{"formula": "Al2Ga", "sg": "C2/m, #12", "case": "(100)-oriented surface, thickness t = 7.0 Å", "xc": "PBEsol", "surface formation energy [J m-2]": 0.7}
{"formula": "Na3I2Br", "sg": "P-6m2", "case": "(11-20) surface, 6.5 Å film", "xc": "PET-OMat-S (machine-learned potential)", "surface formation energy [J m-2]": 0.2}
{"formula": "Ga2Y", "sg": "P6/mmm, #191", "case": "Al dopant on a Ga site, substitution level 1/16", "xc": "SevenNet-l3i5 (machine-learned potential)", "substitution energy [eV]": 0.2}
{"formula": "CrB-type ZrSi", "case": "(110)-oriented surface, thickness t = 7.0 Å", "xc": "PET-OMAD-S (machine-learned potential)", "surface formation energy [J m-2]": 2.4}
{"formula": "Ru5CoLu2B4", "sg": "Cmmm, #65", "xc": "PBEsol", "density ρ [g/cm^3]": 10.75, "⟨d_NN⟩ [Å]": 2.267, "unit cell dimension a [Å]": 5.436, "lattice parameter b [Å]": 9.142, "c [Å]": 5.952, "average nearest-neighbor distance around Co (CN = 4) [Å]": 2.099}
{"formula": "RuMoN2", "sg": "P6_3/mmc, #194", "xc": "PET-OMAD-S (machine-learned potential)", "atomic volume [Å^3/atom]": 10}
{"formula": "Ge6Si", "sg": "C2/m, #12", "case": "Al dopant on a Ge site (site 3 of 6), substitution level 1/36", "xc": "r2SCAN", "remark": "doubtful", "computed largest energy gap near the Fermi level [eV]": 0.267}
{"formula": "Ti3ZrB8", "sg": "P6/mmm, #191", "xc": "PBEsol", "N(E) within ~0.4 eV of E_F [states/eV per atom]": 0.122}
{"formula": "TiSi", "sg": "P6_3/mmc, #194", "case": "(10-10)-oriented surface, thickness t = 5.9 Å", "xc": "PBE", "work function Φ [eV]": 4.5}
{"formula": "Mn2LaSi2", "sg": "I4/mmm, #139", "xc": "r2SCAN", "N(E) within ~0.2 eV of E_F [states/eV per atom]": 0.577, "degree of spin polarisation around E_F [%]": -38.48, "max. atomic spin moment m_s [μ_B]": 2.307, "expt.": "ordered moment = 2.74 μB (for Mn, 4.2 K, neutron powder diffraction)"}
{"formula": "In2AgNiPd", "sg": "P3m1, #156", "xc": "SevenNet-0 (machine-learned potential)", "formation energy per atom [eV per atom]": -0.2}
{"formula": "GeSi2N4", "sg": "P2_1/m, #11", "xc": "PET-OMat-S+D3(BJ) (machine-learned potential)", "atomic volume [Å^3/atom]": 11}
{"formula": "In2NAs", "sg": "R3m, #160", "case": "(11-20)-oriented surface, thickness t = 5.8 Å", "xc": "r2SCAN", "ionization energy [eV]": 5.0}
{"formula": "Nb2SrBaO6", "sg": "I4/mmm, #139", "case": "N dopant on an O site, substitution level 1/18", "xc": "LAK", "N(E) within ~0.4 eV of E_F [states/eV per atom]": 0.229}
{"formula": "PbSiCTe", "sg": "R3m, #160", "xc": "rVV10", "unit cell dimension a [Å]": 3.896, "c [Å]": 24.95, "density ρ [g/cm^3]": 5.694, "⟨d_NN⟩ [Å]": 2.167, "mean interlayer d-spacing [Å]": 8.316}
{"formula": "BiSbS3", "sg": "Cm, #8", "xc": "PBE+D3(BJ)", "unit cell dimension a [Å]": 14.26, "lattice parameter b [Å]": 3.851, "c [Å]": 8.864, "density ρ [g/cm^3]": 5.843, "⟨d_NN⟩ [Å]": 2.570, "∠(a, c) of the conventional cell [°]": 94.14}
{"formula": "InCuSe2", "sg": "R3m, #160", "case": "(11-20)-oriented surface, thickness t = 6.1 Å", "xc": "PBE", "surface formation energy [J m-2]": 0.3}
{"formula": "Ca4SeS3", "sg": "Pm-3m, #221", "xc": "PBEsol", "atomic volume [Å^3/atom]": 23}
{"formula": "HfS2", "sg": "P6_3mc, #186", "case": "freestanding sheet, 2-layer", "xc": "HSE06", "computed band gap [eV]": 1.9, "expt.": "bulk HfS2 (1T octahedral layered, P-3m1): band gap = 1.96 eV"}
{"formula": "B20 CrSi", "case": "(001)-oriented surface, thickness t = 4.5 Å", "xc": "PBE", "remark": "doubtful", "N(E) within ~0.2 eV of E_F [states/eV per atom]": 0.590}
{"formula": "Hf2Ti3N5", "sg": "Immm", "case": "(001) surface, 15.3 Å film", "xc": "PBEsol", "work function Φ [eV]": 3.6}
{"formula": "MoW2S6", "sg": "Cm, #8", "xc": "PBE+D3(BJ)", "atomic volume [Å^3/atom]": 17}
{"formula": "TiK2F6", "sg": "P-3m1, #164", "case": "(10-10)-oriented surface, thickness t = 15.1 Å", "xc": "PBE", "ionization energy [eV]": 7.4}
{"formula": "Sn4ZnMgCd2O12", "sg": "R3, #146", "xc": "HSE06", "remark": "doubtful: it includes the strain energy of another functional's geometry", "ΔH_mix relative to CdZnSn2O6 (R3) and CdMgSn2O6 (R3) [meV/atom]": 0.570}